First-principles data

orthorhombic Na2MgSnTe4 (#23) / r2SCAN+rVV10 / formation energy -0.76 eV per atom
monoclinic ScSb15Br48 (#8) / HSE06+D3 / formation energy -0.68 eV per atom
cubic CuBC4N4 (#215) / r2SCAN / formation energy 0.21 eV per atom
tetragonal ScRh4Cd3 (#139) / r2SCAN / formation energy -0.41 eV per atom
tetragonal B16SbAs8P7 (#82) / r2SCANh / formation energy -0.23 eV per atom
monoclinic AgCuZrTe3 (#12) / r2SCAN+rVV10 / formation energy -0.59 eV per atom
hexagonal Ge2Sb2Te5 (P-3m1) / r2SCAN+rVV10 / formation energy -0.07 eV per atom; vs experiment: formation enthalpy -0.1107 eV/atom (layered tetradymite-like, 298 K, silver-saturated, extrapolated from 455-505 K, EMF of galvanic cells)
BaSrPrNbO6 (P-1) / HSE06 / formation energy -3.07 eV per atom
triclinic La12Ga20O47Se (#1) / HSE06 / formation energy -2.55 eV per atom
Cu16Mg7Sn8ReTe32 (I-42m) / r2SCAN+rVV10 / formation energy -0.28 eV per atom
AuScO2 (P63/mmc) / r2SCAN+rVV10 / formation energy -2.46 eV per atom
Ti8CN7 (Fm-3m) / PBEsol / formation energy -1.81 eV per atom
orthorhombic CaPtCuZn4 (#65) / r2SCAN / formation energy -0.43 eV per atom
monoclinic TaV5C6 (#12) / r2SCAN / formation energy -0.54 eV per atom
tetragonal ScRuAl (#107) / r2SCAN / formation energy -0.69 eV per atom
YAlSe3 (Cmc21) / rev-vdW-DF2 / formation energy -1.38 eV per atom
monoclinic Cu2HgIn2S5 (#8) / r2SCAN / formation energy -0.55 eV per atom
monoclinic Zr2TiC2 (#12) / r2SCAN / formation energy -0.82 eV per atom
CaTaPd6 (P4/mmm) / r2SCAN / formation energy -0.56 eV per atom
monoclinic SmHfF7 (#14) / r2SCAN / formation energy -4.25 eV per atom
In2S3 (R-3c) / r2SCAN+rVV10 / formation energy -0.76 eV per atom; vs experiment: In2S3 (I41/amd): formation enthalpy -355.6 kJ/mol (298 K)
cubic Sr2Si (#225) / r2SCAN / formation energy -0.46 eV per atom; vs experiment: Sr2Si (Pnma): formation enthalpy -119.1 kJ/mol (powder, 298 K, Knudsen effusion mass spectrometry and weight loss)
monoclinic Bi16FeSn15O56 (#12) / PBEsol / formation energy -1.52 eV per atom
cristobalite-like GeSe2 (#122) / r2SCAN+rVV10 / formation energy -0.30 eV per atom; vs experiment: GeSe2 (phase not stated): formation enthalpy -90 kJ/mol, or -0.311 eV/atom (298 K)